Calculated properties

When Mo2WZrSi8 [P4/mmm, tetragonal] is calculated with PBEsol, the density of states within about 0.4 eV of the Fermi level is 0.219 states/eV per atom, the shear modulus (Hill average) is 159.2 GPa, the Young's modulus (Hill average) is 375.6 GPa, the elastic constant C11 is 353.6 GPa, the elastic constant C12 is 120.6 GPa and the elastic constant C13 is 98.75 GPa.

When Cd4Mg3Se2Te5 [R3m] is calculated with PBEsol, the elastic constant C13 is 28.41 GPa, the elastic constant C33 is 66.21 GPa, the elastic constant C44 is 11.60 GPa, the Poisson's ratio (Hill average) is 0.352, the longitudinal speed of sound in a polycrystal is 3.472 km/s and the transverse speed of sound in a polycrystal is 1.657 km/s.

When Ta3ZrGe4Te4 [I4mm, tetragonal] is calculated with HSE06+D3(BJ), the density of states within about 0.4 eV of the Fermi level is 0.340 states/eV per atom.

We ran r2SCAN on NbTa5N6 [P-6, hexagonal] and found that its lattice constant a is 5.205 Å, its lattice constant c is 5.821 Å, its density is 13.15 g/cm³ and its mean distance to the nearest neighbour is 2.080 Å.

When SiP [R3m] (+1% uniaxial strain along [1-100]) is calculated with SevenNet-l3i5+D3(BJ) (machine-learned potential), the volume is 19.7 Å³ per atom. As measured, unstrained SiP (Cmc21) has a volume of 20.64 Å³/atom (293 K, diffraction).

When chalcostibite CuSbS2 [Pnma] (-2.4% biaxial strain in the (100) plane) is calculated with r2SCAN, the lattice constant a is 6.155 Å, the lattice constant b is 3.701 Å, the lattice constant c is 14.21 Å, the density is 5.117 g/cm³, the mean distance to the nearest neighbour is 2.315 Å and the shortest distance from S to its first shell of neighbours is 2.256 Å. Experiment gives CuSbS2 (orthorhombic chalcostibite, Pnma) a = 6.021, b = 3.802, c = 14.501 Å (powder XRD, on the paper's own axes). Experiment gives unstrained CuSbS2 (chalcostibite, Pnma) a density of 4.959 g/cm³ (natural mineral, specific gravity).

We ran optB88-vdW on SiSH2 [Cm, monoclinic] and found that its lowest optical phonon at the zone centre (negative if imaginary) is 93.44 cm⁻¹.

We ran HSE06 on CsRbCaCl4 [I4mm] and found that its calculated smallest direct gap is 6.424 eV.

When ordered SbSeI0.75Cl0.25 [Cm, monoclinic] is calculated with HSE06+D3(BJ), the hole mass (harmonic mean over directions) is 0.391 m_e and the energy of mixing from SbSeCl and SbSeI in the R-3m structure is 5.313 meV/atom.

When Hf2Cu3Ga [R-3m] is calculated with OFR2, the density of states within about 0.2 eV of the Fermi level is 0.843 states/eV per atom, the spin polarisation near the Fermi level is 40.38 % and the largest spin moment on one atom is 0.597 μB.

We ran GW (G0W0@PBE) on ordered NaCaAs0.75P0.25 [P-43m, cubic] and found that its calculated band gap is 2.45 eV.

When epsilon-iron is calculated with r2SCAN-L, the volume is 10.0 Å³ per atom. Experiment gives Fe (Im-3m) a volume of 11.76 Å³/atom (298 K, diffraction).

We ran r2SCAN on Al2Co3V [P4/mmm, tetragonal] and found that its net moment is 0.39 μB per atom.

When Ag2Ru4WTa [C2/m, monoclinic] is calculated with PET-MAD-S 1.6 (machine-learned potential), the lowest optical phonon at the zone centre (negative if imaginary) is -62.26 cm⁻¹.

We ran vdW-DF2 on Pt3CoO6 [Cmmm, orthorhombic] (remark: not the ground state) and found that its largest spin moment on one atom is 2.589 μB.

When AlAg3 [Pmm2, orthorhombic] (on the lattice of Ag3In) is calculated with PBEsol (remark: doubtful: the cells may differ in a second way, such as a distortion that only some of them made, so their differences needn't come from the stated change), the resistivity at 300 K is 8.7 μΩ cm. Measurements on unstrained AlAg3 (P4332) find a resistivity of 36.4 μΩ cm (298 K).

We ran MACE-MPA-0 (machine-learned potential) on ZnCu3O4 [P-43m, cubic] and found that its energy of formation is -0.77 eV per atom.

When zinc-blende gallium arsenide [F-43m, cubic] (+1.5% uniaxial strain along [001]) is calculated with r2SCAN, the calculated smallest direct gap is 0.846 eV. Measurements on unstrained GaAs (F-43m) find a band gap of 1.4 eV (300 K).

We ran AM05 on LaSc2Ga2 [I4/mmm] and found that its volume is 23.5 Å³ per atom.

When Ga2Mo5Hf [P-4m2, tetragonal] is calculated with SOGGA, the volume is 15.4 Å³ per atom.

We ran PBEsol on GaV2 [I4/mmm, tetragonal] (on the lattice of V2Al) and found that its resistivity at 300 K is 27.4 μΩ cm.

When AlHgTeI [P3m1, trigonal] is calculated with r2SCAN, the mean electron mass is 0.32 electron masses.

When TlGeGaF6 [P3] is calculated with r2SCAN, the bulk modulus is 21 GPa.

When LaNaTe2 [R3m, rhombohedral] is calculated with PBEsol, the elastic constant C13 is 15.84 GPa, the elastic constant C33 is 48.66 GPa, the elastic constant C44 is 5.24 GPa, the Poisson's ratio (Hill average) is 0.334, the longitudinal speed of sound in a polycrystal is 2.911 km/s and the transverse speed of sound in a polycrystal is 1.453 km/s.

We ran GAM on titanium monosilicide [P4/mmm, tetragonal] (on the lattice of TiAl) and found that its lowest optical phonon at the zone centre (negative if imaginary) is 235.3 cm⁻¹.

When Ba2Sn3O8 [C2/m] (-0.75% biaxial strain in the (001) plane) is calculated with HSE06, the calculated band gap is 3.93 eV.

When Ga4NP2As [Pmm2, orthorhombic] is calculated with PBEsol, the energy of formation is -0.30 eV per atom.

We ran B3LYP on PbB2GeO6 [R-3, rhombohedral] and found that its lowest optical phonon at the zone centre (negative if imaginary) is 83.73 cm⁻¹.

When In2AgSr [R3m, rhombohedral] is calculated with PBEsol (remark: without LO-TO splitting), the top optical phonon is 159 cm⁻¹.

We ran HSE06 on Hf6CO2 [P-31m, trigonal] (remark: doubtful: it includes the strain energy of another functional's geometry) and found that its energy of formation is -1.39 eV per atom.

When AgLiTi4 [P4/mmm, tetragonal] is calculated with PBEsol, the elastic constant C33 is 81.00 GPa, the elastic constant C44 is 23.68 GPa, the Drude plasma energy (mean over directions) is 2.988 eV, the Drude plasma energy (in the basal plane) is 2.907 eV, the Drude plasma energy (along c) is 3.144 eV and the resistivity times mean free path, ρλ (mean over directions) is 17.86 10⁻¹⁶ Ω m².

We ran PBEsol on Ag4C2S3O3 [Pm, monoclinic] and found that its energy of formation is -0.34 eV per atom.